Simulation summary

MVS predicts that WC-type NbN has a theoretical band gap of 0.00 eV. When NbN (Fm-3m) is measured, the band gap is 0 eV (a metal, no gap).
r2SCAN predicts that Pd9CuSn2 (P4/mmm) (-2% uniaxial strain along [110]) has a theoretical band gap of 0.00 eV.
r2SCAN predicts that Ba1 Cu1 Se3 Sn1 (P21/m, #11) (+2% biaxial strain in the (010) plane) has a theoretical band gap of 0.00 eV.
PBEsol gives Ag1 Cd1 Ti4 (Pmmn, #59) a theoretical band gap of 0.00 eV.
r2SCAN predicts that Ni3Cu6Sn2Bi (P3m1) has a theoretical band gap of 0.00 eV.
optB88-vdW gives YBi3Mo4N12 (C2) a theoretical band gap of 1.08 eV.
PBEsol gives Pd6Ni2AgSn3 (C2/m) a theoretical band gap of 0.00 eV.
HSE06 gives Ta3Ru4Zn (R-3m) (on the lattice of V3Ru4Zn) a theoretical band gap of 0.00 eV.
HSE06 gives Co1 H6 K2 Mg1 (P-3m1, #164) (at 2.5 GPa) a theoretical band gap of 0.00 eV.
HSE06 gives chalcopyrite ZnGeAs2 (+2% biaxial strain in the (100) plane) a theoretical band gap of 0.79 eV. Experiment gives unstrained ZnGeAs2 (I-42d) a band gap of 1.15 eV.
AK13 gives F1 Lu1 O3 Se1 (P-1, #2) (-1.5% biaxial strain in the (001) plane) a theoretical band gap of 4.92 eV.
TPSSh gives NaInSbH (P63mc) (on the lattice of NaInAsH) a theoretical band gap of 1.07 eV.
r2SCAN gives Cu1 La2 Pd1 Si4 (Amm2, #38) (on the lattice of La2NiCuSi4) a theoretical band gap of 0.00 eV.
HSE06 predicts that In1 Zr2 (Cmcm, #63) (on the lattice of Ti2In) has a theoretical band gap of 0.00 eV.
HSE06 gives Co1 Gd1 Pb1 Si2 (Aem2, #39) (at 7.5 GPa) a theoretical band gap of 0.00 eV.
PBEsol predicts that Ga2Al2B3N7 (Imm2) has a theoretical band gap of 2.34 eV.
MS-PBEl predicts that Te1 Ti3 (Pm-3n, #223) (-1% uniaxial strain along [001]) has a theoretical band gap of 0.00 eV.
TASK gives Nb2 Se10 Zr3 (C2/m, #12) a theoretical band gap of 0.00 eV.
PBEsol+SOC gives Cu8 Fe2 Pt1 (C2/m, #12) a theoretical band gap of 0.00 eV.
HSE06 gives Ge2Bi2Te5 (Cm) (+1.6% biaxial strain in the (100) plane) a theoretical band gap of 0.42 eV.
r2SCAN gives In4 Se3 (Pnnm, #58) a theoretical band gap of 0.49 eV. In experiments on In4 Se3 (Pnnm), the band gap is 0.65 eV.
PBEsol+DMFT gives Ni1 P1 Sb1 Zr2 (P63/mmc, #194) (+3.6% biaxial strain in the (0001) plane, other dimensions held) a theoretical band gap of 0.00 eV.
r2SCAN gives Se2 Ta1 (P21/c, #14) a theoretical band gap of 0.00 eV. In the lab, Se2 Ta1 (2H, P63/mmc) shows a band gap of 0 eV (a metal, no gap).
M06-SX predicts that Sn3Cd3Se5Te (P3m1) (on the lattice of Sn3Ge3Se5Te) (remark: doubtful: so small a gap may close between the k-points) has a theoretical band gap of 0.05 eV.